Calculated properties

Tl4CdI6 (P4/mnc) by revTPSS → a-axis lattice constant 9.164 Å, lattice parameter c 9.760 Å; vs expt.: a = 9.222, c = 9.603 Å (Tl4HgBr6 type)
Li3BO3 (P21/c) by revPBE+D3 → a-axis lattice constant 3.185 Å, unit-cell edge length b 9.109 Å, lattice parameter c 8.238 Å, lattice parameter β 100.47 °
HgGdCsSe₃ (Cmcm, No. 63) by optB88-vdW → a-axis lattice constant 4.310 Å, unit-cell edge length b 15.859 Å, lattice parameter c 11.166 Å; vs expt.: a = 4.238, b = 15.73, c = 11.011 Å (153 K, diffraction, on the paper's own axes)
VCuRb₂S₄ (Fddd, No. 70) by vdW-DF-cx → a-axis lattice constant 5.395 Å, unit-cell edge length b 13.188 Å, lattice parameter c 23.197 Å; vs expt.: a = 5.448, b = 13.31, c = 23.431 Å (X-ray diffraction, on the paper's own axes)
γ′-Ni3Al (Pm-3m) by MS2 → a-axis lattice constant 3.520 Å; vs expt.: a = 3.568 Å
long-period superstructure epsilon-SnCu₃ by RPBE → a-axis lattice constant 5.601 Å, unit-cell edge length b 49.271 Å, lattice parameter c 4.380 Å; vs expt.: a = 5.521, b = 47.781, c = 4.334 Å (293 K, diffraction, on the paper's own axes)
defect chalcopyrite Ga₂HgSe₄ (I-4, No. 82) by optB86b-vdW → a-axis lattice constant 5.773 Å, lattice parameter c 10.893 Å; vs expt.: a = 5.72, c = 10.762 Å (tetragonal, ordered phase)
MgCu2-type V₂Zr by DFT (PBE) → a-axis lattice constant 7.352 Å; vs expt.: a = 7.439 Å (C15)
Na3VB6O13 (P212121) by vdW-DF-cx → a-axis lattice constant 7.697 Å, unit-cell edge length b 10.222 Å, lattice parameter c 12.507 Å; vs expt.: a = 7.736, b = 10.188, c = 12.57 Å (273 K, diffraction, on the paper's own axes)
Tl2CeP2S7 (P21/c) by r²SCAN+rVV10 → a-axis lattice constant 9.219 Å, unit-cell edge length b 6.714 Å, lattice parameter c 20.460 Å, lattice parameter β 107.95 °
KOH (P2₁/c, No. 14) by HSEsol → a-axis lattice constant 5.536 Å, unit-cell edge length b 3.909 Å, lattice parameter c 7.803 Å, lattice parameter β 111.08 °; vs expt.: a = 5.947 Å (77 K, neutron powder diffraction, on the paper's own axes)
PdH (Fm-3m) by PBE+D3 → a-axis lattice constant 4.078 Å; vs expt.: a = 4.09 Å
KSi2P3 (C2/c) by DFT (r2SCAN) → a-axis lattice constant 10.170 Å, unit-cell edge length b 10.169 Å, lattice parameter c 21.150 Å, lattice parameter β 96.91 °
WOF₄ (P-1, No. 2) by SCAN → a-axis lattice constant 5.060 Å, unit-cell edge length b 8.598 Å, lattice parameter c 8.636 Å, unit cell angle ∠(b, c) 112.41 °, lattice parameter β 93.87 °, γ 93.75 °
Bi₂Cs₃Br₉ perovskite by B3LYP → a-axis lattice constant 8.357 Å, lattice parameter c 10.272 Å; vs expt.: a = 7.972, c = 9.867 Å (X-ray diffraction)
Bi₃O₄Cl (C2/c, No. 15) by optB86b-vdW → a-axis lattice constant 19.252 Å, unit-cell edge length b 5.690 Å, lattice parameter c 5.697 Å, lattice parameter β 107.01 °